orthorhombic Bi₃Fe₂AlO₉ [#65] was studied in r2SCAN, where its calculated VBM–CBM gap equals 0.00 eV. GeF2 [P41212] was studied in HSE06@PBE, where its calculated VBM–CBM gap equals 5.03 eV. Within PBEsol, TiO₂(B) (uniaxially strained by +2.4% along [001]) is found to have a calculated VBM–CBM gap of 2.67 eV. Experimentally, TiO2 (TiO2 (B), C2/m) has a band gap of 3.0 eV (n-type). Within LDA, hexagonal Ga₂TeSe [#187] (uniaxially strained by -1% along [112̄0]) (remark: doubtful: the gap is so narrow that the bands may be crossed or inverted) is found to have a calculated VBM–CBM gap of 0.09 eV. In experiments on GaTe0.5Se0.5 (alloy, monoclinic, C2/m), the band gap is 1.8 eV (nanostructure, photoluminescence). Within B3LYP, cubic perovskite PbTiO₃ is found to have a calculated VBM–CBM gap of 3.09 eV. rhombohedral BiMn₂SbO₆ [#146] (biaxial ε_∥ = +0.75%, (0001) plane) was studied in PBEsol, where its calculated VBM–CBM gap equals 0.00 eV. Within HSE06@PBE, monoclinic B₂Al₂N₃P [#6] is found to have a calculated VBM–CBM gap of 2.16 eV. Within PBE, tetragonal Ba₂ZrTiO₆ [#99] (starting from the monoclinic Cm structure) is found to have a calculated VBM–CBM gap of 2.37 eV. As measured, Ba2ZrTiO6 (alloy, Pm-3m) has a band gap of 3.3 eV (diffuse reflectance). Within r2SCAN, alpha-Si₃N₄ [#159] is found to have a calculated VBM–CBM gap of 5.34 eV. Experimentally, it has an optical gap of 5.6 eV (powder, diffuse reflectance edge). Within PBE, HfSi3O8 [P-4] is found to have a calculated VBM–CBM gap of 4.96 eV. tetragonal YTlTe₂ [#140] (in the ScTlTe₂ lattice) was studied in PBE0, where its calculated VBM–CBM gap equals 1.88 eV. Within r²SCAN+SOC, InGaZnO4 [R3m] (+2.4% biaxial strain in the (0001) plane, other dimensions held) is found to have a calculated VBM–CBM gap of 1.42 eV. Experimentally, unstrained InGaZnO4 (R-3m) has a band gap of 3.5 eV (single crystal). Within TASK, hexagonal CdTe is found to have a calculated VBM–CBM gap of 1.96 eV. In experiments on CdTe (P63mc), the band gap is 1.47 eV (film, UV-Vis absorption). A nanosheet of MoTe₂ (uniaxially strained in-plane by -2%, normal to a shortest lattice vector) was studied in LDA, where its calculated VBM–CBM gap equals 0.00 eV. Within optB88-vdW, trigonal HfTi₄Se₁₀ [#164] (uniaxially strained by -1.5% along [11̄00]) is found to have a calculated VBM–CBM gap of 0.00 eV. Within HSE06@PBE, monoclinic Li₂CdSiO₄ [#12] (biaxial ε_∥ = +2.4%, (001) plane) is found to have a calculated VBM–CBM gap of 4.00 eV. trigonal MgCdSe₂ [#156] (ordering with P3m1 symmetry, 12% of pairs unlike) was studied in HSE06@PBE, where its calculated VBM–CBM gap equals 1.71 eV. Within r2SCAN, tetragonal ThRu₂Si₂ [#139] is found to have a calculated VBM–CBM gap of 0.00 eV. Within HSE06@PBE, monoclinic WMoS₃Se [#8] (+3% biaxial strain parallel to (100), zero out-of-plane strain) is found to have a calculated VBM–CBM gap of 0.79 eV. tetragonal LiLaRu₂O₆ [#123] was studied in HSE06, where its calculated VBM–CBM gap equals 0.00 eV. Within HSE06@PBE, orthorhombic InGaAl₄P₆ [#21] is found to have a calculated VBM–CBM gap of 2.29 eV. Within HSE06+D3(BJ), rhombohedral AgNa₃O₂ [#166] is found to have a calculated VBM–CBM gap of 2.61 eV. Within PBEsol, tetragonal MnFePtCo [#99] is found to have a calculated VBM–CBM gap of 0.00 eV. tetragonal YIn₂AlN₄ [#119] was studied in PBEsol, where its calculated VBM–CBM gap equals 0.16 eV.